Within optB88-vdW, SrRuRhAs<sub>2</sub> in No. 119 is found to have a density of electronic states g(E) within roughly 0.2 eV on either side of the Fermi level of 0.390 states/eV per atom, a modulus of rigidity (Hill average) of 34.99 GPa, a VRH Young's modulus of 92.35 GPa, a C<sub>11</sub> of 172.6 GPa, a C<sub>12</sub> of 75.71 GPa and a C<sub>13</sub> of 56.20 GPa.

TiV<sub>2</sub>SiC<sub>4</sub> in No. 156 was studied in HSE06, where its ΔH<sub>f</sub> equals -0.07 eV per atom.

PbMgCd2Zn2Se6 in Cm was studied in HLE16, where its m<sub>e</sub>* equals 0.48 m₀.

wurtzite CdS in No. 186 ((11-20) in-plane biaxial strain of +0.5%) was studied in B3PW91, where its calculated minimum vertical band gap equals 2.274 eV. When unstrained CdS (P63mc) is measured, the band gap is 2.42 eV (bulk).

Within rVV10, TiSnPtSe6 in P312 (at 6 GPa) (remark: without LO-TO splitting) is found to have a highest Γ-point phonon frequency of 233 cm⁻¹.

Ba<sub>2</sub>FeInO<sub>6</sub> in No. 225 was studied in r2SCAN (remark: not the ground state; doubtful: two programs disagree under PBEsol), where its highest spin moment of any atom equals 2.548 μB.

ScPdAs in No. 216 was studied in v2-sregTM, where its calculated minimum vertical band gap equals 0.778 eV.

Within LDA, BiInO<sub>2</sub>S in No. 99 (remark: without LO-TO splitting) is found to have a highest Γ-point phonon frequency of 542 cm⁻¹.

Within BEEF-vdW, Y<sub>3</sub>InN in No. 221 is found to have a lowest optical-branch frequency at the BZ center (negative for an imaginary mode) of 112.5 cm⁻¹.

Ag<sub>2</sub>ZnSnSe<sub>3</sub>S in No. 8 was studied in PET-MAD-S 1.6 (machine-learned potential), where its incompressibility equals 51 GPa.

CuAu-ordered CuAlS<sub>2</sub> (P = 3 GPa) was studied in PBEsol, where its V/N equals 17.5 A^3/atom. As measured, CuAlS2 (I-42d) at ambient pressure has a volume of 18.38 Å³/atom (diffraction).

Within HSE06, Sr<sub>2</sub>CrNbO<sub>6</sub> in No. 12 (+2% strain applied along the [010] axis) (remark: not the ground state; without LO-TO splitting) is found to have a highest Γ-point phonon frequency of 848 cm⁻¹.